Calculated properties

Compound	Symmetry	Case	Functional	Remark	Result	measured
YbAgGe	P6̄2m, hexagonal	-	HSEsol	-	bulk elastic modulus 70 GPa	-
Tl₆SeI₄	P4/mnc, tetragonal	based on the r²SCAN-rVV10 crystal structure	HLE17	-	calculated electronic band gap 2.24 eV	band gap = 1.86 eV (tetragonal, direct)
portlandite Ca(OH)₂	-	-	LAK, Reuss's bound, as under hydrostatic pressure	-	bulk elastic modulus 41 GPa	bulk modulus = 32.2 GPa (single crystal, Brillouin scattering)
zircon-type HoPO₄	-	-	r²SCAN0	the highest polar mode's	zone-center TO phonon frequency 1102 cm⁻¹	-